Simulation summary

crystal  symmetry  system  theory  result  measured
Ta6PdPt  Pm-3  -1.6% uniaxial strain along [111]  PBEsol+DMFT  computed band-gap energy 0.0 eV  -
ordered WS₁.₅Se₀.₅  Cm, No. 8  under biaxial strain of +2.4% in the (100) plane  rev-vdW-DF2  computed smallest direct gap 1.482 eV  -
SrPdBr₆  R-3, No. 148  uniaxial [1-100] strain of +1%  r2SCAN  V/N 31 Å³/atom  -
NbSe₂  I4₁/a, No. 88  -  r2SCAN  V/N 24 Å³/atom  NbSe2 (P-6m2): volume 22.24 Å³/atom (diffraction)
TiPt₂S₂Se₄  Cm, No. 8  -  M06-SX  computed band-gap energy 1.3 eV  -
Co₂AlSn₂  P-3m1, No. 164  under biaxial strain of +1% in the (10-10) plane  r2SCAN  V/N 16 Å³/atom  -
CTe₂  P4₂/mnm, No. 136  at a pressure of 0.5 GPa  r2SCAN+D3(BJ)  computed smallest direct gap 1.041 eV  -
Al2F3  C2/m  -  r2SCAN  formation enthalpy -2.7 eV per atom  -
Ba₃Nb₂HfO₉  P-3m1, No. 164  -  vdW-DF-cx  DOS within ~0.4 eV of EF 0.240 states/eV per atom  -
Ru₆Ga₅Sn  Cmmm, No. 65  -  PET-OMat-S (machine-learned potential)  V/N 14 Å³/atom  -
Cs₂PtF₆  P-3m1, No. 164  -  PBEsol  lowest zone-centre optic mode frequency (negative when imaginary) 54.57 cm-1; direction-averaged optical dielectric constant 2.588; polarization-averaged long-wavelength refractive index 1.609; birefringence Δn (ne − no) -0.041  refractive index 1.573 (single crystal, middle principal value)
Hf₇AlC₂N₂  Pmm2, No. 25  -  r2SCAN-L  DOS within ~0.4 eV of EF 0.474 states/eV per atom  -
ordered CsZnAs₀.₅P₀.₅  P-6m2, No. 187  -  r2SCAN  a-axis length 4.175 Å; c-axis length 11.75 Å; theoretical density 4.706 g cm⁻³; ⟨dNN⟩ 2.865 Å  -
WCo4Pt  F-43m  -  PBEsol  bulk modulus B0 287 GPa  -
MnAl₄  I4/m, No. 87  -  PET-OMat-S (machine-learned potential)  elastic stiffness c44 54.78 GPa; Poisson's ratio (Hill) 0.255; polycrystalline longitudinal elastic wave velocity vl 6.589 km s⁻¹; polycrystalline transverse sound velocity 3.780 km s⁻¹; Debye temperature derived from elastic moduli 513.0 K  -
C₆H₈O₅  P2/c, No. 13  -  r2SCAN+D3(BJ)  V/N 8 Å³/atom  volume 8.54 Å³/atom (203 K, diffraction)